Within PBE, YGa2Al3N6 (space group P3m1) (+2% biaxial strain in the (11-20) plane) is found to have a strain normal to the (11-20) plane of -1.132 %.
Within MACE-MPA-0 (machine-learned potential), In3Li5O4 (space group C2/m) (remark: doubtful: it relaxed to a cell whose proportions differ from the given one's by over 8%) is found to have a lowest optical phonon at the zone centre (negative if imaginary) of -229.8 cm⁻¹.
Within PBE+D3, GaInO3 (space group Cm) (remark: doubtful: it includes the strain energy of another functional's geometry) is found to have an energy of formation of -1.66 eV/atom.
Within PBE, ZrCuInBi (space group P4/nmm) is found to have a lattice constant a of 4.176 Å, a lattice constant c of 9.811 Å, a density of 9.291 g/cm³, a mean distance to the nearest neighbour of 2.887 Å, a shortest distance from Bi to its first shell of neighbours of 2.785 Å and a longest distance from Bi to its first shell of neighbours of 3.024 Å.
Within optB88-vdW, Ru4Ge3C (space group R3) (+1.5% uniaxial strain along [0001], other dimensions held) (remark: doubtful: the gap is so narrow that the bands may be crossed or inverted) is found to have a calculated smallest direct gap of 0.164 eV.
Within PBE, LaFe3In6 (space group Pmmn) is found to have an energy of formation of -0.05 eV/atom.
Within SevenNet-0 (machine-learned potential), AlBNSb (space group P3m1) is found to have a bulk modulus of 80 GPa.
Within PBE, CaSi (space group F-43m) is found to have a density of 1.436 g/cm³, a mean distance to the nearest neighbour of 2.947 Å, a lattice constant a of 6.807 Å and a shortest distance from Ca to another atom of 2.947 Å. Measurements on CaSi (phase not stated) find a density of 2.39 g/cm³ (orthorhombic).
rock-salt YTe was studied in LDA, where its volume equals 27.4 Å³/atom. Measurements on YTe (Fm-3m) find a volume of 28.57 Å³/atom (diffraction).
Ti2TaVC4 (space group C2/m) (-1.5% biaxial strain in the (001) plane) was studied in SevenNet-l3i5 (machine-learned potential), where its volume equals 10.0 Å³/atom.
Within RPBE, ordered Zr0.25Ti1.75N (space group Amm2) is found to have a volume of 13.2 Å³/atom.
tetragonal BaTiO3 (space group P4mm) (-1.2% biaxial strain in the (110) plane) was studied in r²SCAN, where its energy relative to the unstrained cell equals 3.354 meV/atom and its mean in-plane stress, positive in tension equals -3.493 GPa.
Co2ZnSn (space group P4/mmm) (spins alternating (110) planes) was studied in LDA, where its net moment equals 0.00 μB/atom.
zinc-blende CdS (+1.5% biaxial strain in the (110) plane, other dimensions held) was studied in PBEsol (remark: doubtful), where its mean electronic relative permittivity equals 6.567 and its long-wavelength refractive index (mean over directions) equals 2.562. Measurements on unstrained CdS (hawleyite, F-43m) find a refractive index of 2.5 (at 589 nm). Measurements on unstrained CdS (zincblende, F-43m) find an electronic permittivity of 5.27.
ordered In0.5Al1.5O3 (space group R-3) was studied in PBEsol, where its energy of formation equals -2.61 eV/atom.
Within MACE-MPA-0 (machine-learned potential), Ba2IrO4 (space group I4/mmm) (-1.5% uniaxial strain along [100]) (remark: without LO-TO splitting) is found to have a top optical phonon of 542 cm-1.